First-principles data

According to DFT-HSE06, the (101̄0) facet of InPdLa (space group P6̄2m) (film thickness 13.1 Å) (remark: doubtful: it includes the strain energy of another functional's geometry) has a surface energy γ of 1.10 J m⁻².
According to DFT-HSE06, GaY₈Ge₃Te₄ (space group R3̄m) has a density of states within about 0.4 eV of the Fermi energy of 0.313 states/eV per atom.
According to revTPSS, SnCa₆SiO₂ (space group Fm3̄m) (remark: doubtful: it includes the strain energy of another functional's geometry) has an alloy formation enthalpy from the Imma parent compounds Ca₃SiO and Ca₃SnO of 7.000 meV/atom.
According to DFT-PBEsol, a neutral La vacancy in La2Ni9Si (space group Cmmm) (36-atom cell, from the pure elements) has an E_form of 4.83 eV.
At the MACE-MPA-0 (machine-learned potential) level, NiPd₂ (space group I4/mmm) shows an arithmetic mean of the Voigt and Reuss shear moduli of 65.15 GPa, a polycrystalline Young's modulus (Hill) of 173.1 GPa, a stiffness matrix element C11 of 259.3 GPa, a stiffness matrix element C12 of 89.93 GPa, a stiffness matrix element C13 of 149.5 GPa and a stiffness matrix element C33 of 222.2 GPa.
According to rev-vdW-DF2, the (110) facet of NiIrTiSc (space group F4̄3m) (film thickness 6.6 Å) has a vacuum work function of 4.14 eV.
According to r2SCAN+D3(BJ), Au substituting for Ag (8-fold site) in Ag2CuAsO4 (space group P1) (1 in 10) has a theoretical largest gap near EF of 0.270 eV and a theoretical electronic gap between occupied and empty levels of 0.270 eV.
At the DFT-HSE06 level, ordered Cd₀.₆Zn₀.₄Te (space group I4̄m2) shows a theoretical bandgap of 1.66 eV. In the lab, Cd0.6Zn0.4Te (alloy, F-43m) shows a band gap of 1.84 eV (film, 4.5 K, exciton photoluminescence plus binding energy).
At the DFT-PBEsol level, Rh_Nb in B-niobium pentoxide (space group C2/c) (1/8 substitution) shows a total magnetization of the cell of 2 μB and a largest on-site spin moment of 0.735 μB.
At the DFT-PBEsol level, Ru₅V₇ (space group Cmmm) shows an E_form of -0.29 eV per atom.
At the rVV10 level, Si_Ti in 1T-titanium disulfide (1/9 substitution) shows a substitution energy of 2.98 eV.
At the DFT-r2SCAN level, a neutral O interstitial in Zr5In3 (space group P63/mcm) (32-atom cell, In-rich) shows an E_form of -5.89 eV.
At the HSE06+D3(BJ) level, a 2D form of ordered Sn₀.₆Ge₀.₄Se₂ (space group C2/m) (1 layer thick) shows an ionization potential (IP) of 6.34 eV.
According to DFT-PBEsol, ZrMo2O8 (space group C2/m) has a median optical excitation energy of 6.153 eV.
According to SevenNet-0 (machine-learned potential), the (10-10) surface of Hf2RuAl3 (space group P63/mmc) (4.5 Å film) has a surface energy γ of 1.65 J m⁻².
At the DFT (LDA) level, the (11-20) surface of U2PN2 (space group P-3m1) (5.6 Å film) shows a total magnetic moment per atom of 0.47 μ_B/atom.